Compound	Space group	Case	lab value	Theory	Volume [Å³ per atom]
ordered AlP0.25As0.5Sb0.25	Amm2, orthorhombic	-	-	PBE	24.4
Ba3Y2O6	I4/mmm, tetragonal	-	-	MACE-MPA-0 (machine-learned potential)	19.4
MgZnGe2O6	R3	+2% biaxial strain in the (0001) plane	-	PBEsol	10.1
Ag3CuAl8	C222	+0.8% biaxial strain in the (001) plane	-	PET-OMAD-S (machine-learned potential)	16.7
NaCrSe2	R-3m, rhombohedral	-	volume 20.34 Å³/atom (4 K, diffraction)	MACE-MPA-0 (machine-learned potential)	21.3
ordered In0.25Ga0.5Al0.25Sb	Cm, monoclinic	at 4.5 GPa	-	PBEsol	27.9
Ge3Si3N8	C2	+0.8% biaxial strain in the (001) plane	-	SevenNet-0 (machine-learned potential)	10.7
RuCu2Al6	I4/mmm, tetragonal	at 3 GPa	-	PET-MAD-S 1.6 (machine-learned potential)	15.8